First-principles data

According to GGA-PBEsol, TiFe2PbO6 in No. 146 (ε_biax = +1% in the (0001) plane, all other strains zero) has a largest on-site spin moment of 3.660 μB, a total energy per atom referenced to zero strain of 2.189 meV/atom and a mean biaxial stress (tension positive) of 3.794 GPa.

According to MACE-MPA-0 (machine-learned potential), GaIn3N2As2 in No. 156 has a lowest Γ-point phonon frequency excluding acoustic modes (imaginary reported as negative) of 46.56 1/cm.

At the AM05 level, Zn2NCl in No. 156 shows a calculated band gap E_g of 0.22 eV. When Zn2NCl (Pna21) is measured, the band gap is 3.21 eV.

At the GGA-PBEsol level, PtCoFe in No. 107 (fixed FeCoNi cell) shows a calculated band gap E_g of 0.00 eV.

According to GGA-PBE, AlHfCaSrO6 in No. 216 has a density of electronic states g(E) within roughly 0.2 eV on either side of the Fermi level of 0.450 states/eV per atom.

At the WC level, Pt shows a density of electronic states g(E) within roughly 0.2 eV on either side of the Fermi level of 1.771 states/eV per atom and an average Fermi velocity of 4.342 10⁵ m/s.

According to MACE-MPA-0 (machine-learned potential), B2 CoAl has a longitudinal sound velocity v_l (polycrystalline) of 7.475 km/s, an aggregate shear-wave velocity V_S of 4.339 km/s and a Debye temperature derived from elastic moduli of 633.7 K. In the lab, it shows a Debye temperature of 630 K (calorimetric, adiabatic low-temperature calorimetry).

At the GGA-PBE level, SnPbF4 in No. 166 (remark: doubtful: it includes the strain energy of another functional's geometry) shows an enthalpy of formation of -2.27 eV/atom.

According to r²SCAN, AuLi2Sb in No. 216 (uniaxially strained by +0.8% along [111]) has a density of electronic states g(E) within roughly 0.2 eV on either side of the Fermi level of 0.052 states/eV per atom, a total energy per atom referenced to zero strain of 0.367 meV/atom and a uniaxial stress (tension positive) of 0.950 GPa.

According to PBE+D4, AgAuMg6 in No. 123 (33% unlike-species pairs, P4/mmm ordering) has a density of electronic states g(E) within roughly 0.4 eV on either side of the Fermi level of 0.306 states/eV per atom.

According to PET-OMat-S (machine-learned potential), Al3CuIr in No. 156 has a C44 of 68.40 GPa.

According to GGA-PBE, WNb3O8 in No. 71 (uniaxially strained by -1% along [010]) has a calculated band gap E_g of 0.00 eV.

At the GGA-PBEsol level, ordered Ga0.5Al0.5Bi in No. 115 shows a density of 6.699 g/cm3, an average nearest-neighbour interatomic distance of 2.745 Å, an a-axis lattice constant of 4.504 Å, a lattice parameter c of 6.289 Å and an avg. NN distance at the Bi site (4 neighbors) of 2.746 Å.

At the r²SCAN level, SnC in No. 186 shows a volume per atom of 16.1 Å³ per atom.

According to GGA-PBE, NiCaO2 in No. 166 has a density of 4.790 g/cm3, an average nearest-neighbour interatomic distance of 2.211 Å, an a-axis lattice constant of 3.248 Å, a lattice parameter c of 14.89 Å and an avg. NN distance at the Ca site (6 neighbors) of 2.335 Å.

According to PW91, ZnCd5SSe5 in No. 6 has a calculated min. direct gap of 0.473 eV.

According to GGA-PBEsol, ordered Sn0.25Si0.75O2 in No. 65 has a volume per atom of 8.9 Å³ per atom.

At the GGA-PBE level, Co7Zr4Ge6 in No. 229 shows a volume per atom of 14.5 Å³ per atom.

At the r2SCAN+D3(BJ)-ATM level, ZnCaCd2Mg2Se6 in No. 8 shows a hole eff. mass (directional harmonic avg.) of 0.586 m_0.

At the GGA-PBEsol level, a free-standing 2D crystal of ordered GeS0.5Se0.5 shows an a-axis lattice constant of 3.846 Å, a lattice constant b of 4.063 Å, an average nearest-neighbour interatomic distance of 2.440 Å and a z_max − z_min of the atomic positions of 2.488 Å.

At the GGA-PBE level, Cd2CoTeO6 in No. 225 (fixed CoPb2TeO6 cell) shows a net magnetization of 0.32 Bohr magnetons per atom.

At the HSE06@PBE level, Ir2LiNaO4 in No. 10 (+1.2% equibiaxial strain in (010)) shows a calculated min. direct gap of 2.937 eV.

At the SevenNet-0 (machine-learned potential) level, MnBaSb2 in No. 139 (uniaxially strained by +0.75% along [110]) shows a volume per atom of 31.1 Å³ per atom. Experiment gives unstrained MnBaSb2 (I4/mmm) a volume of 31.22 Å³/atom (diffraction).

At the optB88-vdW level, Ga2Sr in No. 191 (uniaxially strained by -3% along [1-100]) shows a density of electronic states g(E) within roughly 0.2 eV on either side of the Fermi level of 0.436 states/eV per atom, an average Fermi velocity of 5.640 10⁵ m/s and a uniaxial stress (tension positive) of -3.472 GPa.